DFT results

Task: estimate the HSE06, with r2SCAN's spin-orbit correction result for pyrite-type zinc diselenide.
Answer: calculated band gap in the cell 1.65 eV

Q: What does HSE06, with r2SCAN's spin-orbit correction give for Cd2Ge2As3P (C2)?
A: The calculated band gap in the cell is 0.78 eV.

Task: estimate the HSE06, with r2SCAN's spin-orbit correction result for YIn3S6 (R3).
Answer: calculated band gap in the cell 2.06 eV

Q: What does HSE06, without spin-orbit coupling give for Ho2S3 (holmium(III) sulfide) (Pnma) (remark: 4f levels left out)?
A: The calculated band gap in the cell is 1.17 eV.
Experiment gives Ho2S3 (monoclinic, P21/m) a band gap of 2.58 eV.

Q: What does HSE06, without spin-orbit coupling give for LiSiB (P63mc) (light: 638, lifetime: 1, gap: HSE06, bands: semilocal)?
A: The calculated band gap in the cell is 1.30 eV.

Q: What does HSE06, with r2SCAN's spin-orbit correction give for MgHg2Se3 (Imm2)?
A: The calculated band gap in the cell is 0.85 eV.

Q: What does HSE06, with r2SCAN's spin-orbit correction give for BaMgPF (P4/nmm)?
A: The calculated band gap in the cell is 2.44 eV.

Task: estimate the HSE06, with r2SCAN's spin-orbit correction result for Bi2CdO5 (Pbca).
Answer: calculated band gap in the cell 1.45 eV

Task: estimate the HSE06, with r2SCAN's spin-orbit correction result for CuCd2GaTe4 (I-4) (light: lamp, lifetime: 1, gap: HSE06, bands: semilocal).
Answer: calculated band gap in the cell 1.07 eV

Q: What does HSE06, with r2SCAN's spin-orbit correction give for layered lithium niobite?
A: The calculated band gap in the cell is 2.36 eV.

Task: estimate the HSE06, with r2SCAN's spin-orbit correction result for Cs4SiS4 (P42/nmc).
Answer: calculated band gap in the cell 3.68 eV

Q: What does HSE06, with r2SCAN's spin-orbit correction give for SnAs2S6 (R3)?
A: The calculated band gap in the cell is 1.79 eV.

Task: estimate the HSE06, with r2SCAN's spin-orbit correction result for CuP4S3Br (P-1).
Answer: calculated band gap in the cell 2.91 eV

Q: What does HSE06, with r2SCAN's spin-orbit correction give for LiInS2 (Pna21)?
A: The calculated band gap in the cell is 3.30 eV.
Experiment gives LiInS2 (Pna21) a band gap of 3.56 eV (298 K).

Q: What does HSE06, with r2SCAN's spin-orbit correction give for Te2Se (P63mc)?
A: The calculated band gap in the cell is 0.49 eV.

Q: What does HSE06, with r2SCAN's spin-orbit correction give for tetragonal rutile tin dioxide?
A: The calculated band gap in the cell is 2.85 eV.
Experimentally, it has a band gap of 3.8 eV (rutile, powder, UV-vis-NIR diffuse reflectance).

Task: estimate the HSE06, with r2SCAN's spin-orbit correction result for Hg2CdS3 (Cc).
Answer: calculated band gap in the cell 0.90 eV

Q: What does HSE06, with r2SCAN's spin-orbit correction give for stibnite antimony trisulfide?
A: The calculated band gap in the cell is 1.76 eV.
Experimentally, it has a band gap of 1.7 eV (0 K).

Task: estimate the HSE06, with r2SCAN's spin-orbit correction result for zinc blende cadmium telluride (F-43m).
Answer: calculated band gap in the cell 1.31 eV
In the lab, CdTe (F-43m) shows a band gap of 1.45 eV (cubic).

Task: estimate the HSE06, with r2SCAN's spin-orbit correction result for Bi2InSe4I (Cmcm) (light: 638, lifetime: 1, gap: HSE06, bands: semilocal).
Answer: calculated band gap in the cell 1.46 eV

Q: What does HSE06, without spin-orbit coupling give for rutile (titanium dioxide) (light: sun, lifetime: 1, gap: HSE06, bands: semilocal)?
A: The calculated band gap in the cell is 3.38 eV.
Experiment gives TiO2 (P42/mnm) a band gap of 3.0 eV (rutile, bulk).

Task: estimate the HSE06, with r2SCAN's spin-orbit correction result for Ti3SnO8 (Cmmm) (light: sun, lifetime: 1, gap: HSE06, bands: semilocal).
Answer: calculated band gap in the cell 3.37 eV

Q: What does HSE06, with r2SCAN's spin-orbit correction give for BiSe2 (bismuth diselenide) (C2/m)?
A: The calculated band gap in the cell is 0.77 eV.

Q: What does HSE06, with r2SCAN's spin-orbit correction give for Sr5Bi2Te2Se6 (P-3m1)?
A: The calculated band gap in the cell is 0.43 eV.

Task: estimate the HSE06, with r2SCAN's spin-orbit correction result for InAsSe (Pnma).
Answer: calculated band gap in the cell 1.24 eV

Task: estimate the HSE06, with r2SCAN's spin-orbit correction result for ilmenite-type TiSnO3 (R-3).
Answer: calculated band gap in the cell 1.70 eV
Measurements on it find a band gap of 1.82 eV (powder, diffuse reflectance).

Task: estimate the HSE06, without spin-orbit coupling result for ErAlO3 (erbium aluminate) (Pnma) (remark: 4f levels left out).
Answer: calculated band gap in the cell 7.77 eV

Q: What does HSE06, without spin-orbit coupling give for HoMoB4 (Pbam) (remark: 4f levels left out)?
A: The calculated band gap in the cell is 0.51 eV.

Task: estimate the HSE06, with r2SCAN's spin-orbit correction result for 2H-molybdenum diselenide (P63/mmc).
Answer: calculated band gap in the cell 1.38 eV
Measurements on it find a band gap of 1.1 eV (2H, indirect).

Task: estimate the HSE06, with r2SCAN's spin-orbit correction result for SbAsSe3 (Pnma) (light: sun, lifetime: 1, gap: HSE06, bands: semilocal).
Answer: calculated band gap in the cell 0.94 eV

Q: What does G0W0@r2SCAN, with r2SCAN's spin-orbit correction give for Ga2SiTe (I-42d) (light: 520, lifetime: 1, gap: G0W0, bands: semilocal)?
A: The calculated band gap in the cell is 1.43 eV.

Q: What does HSE06, with r2SCAN's spin-orbit correction give for ordered Ga0.75Al0.25P (I-42m)?
A: The calculated band gap in the cell is 2.27 eV.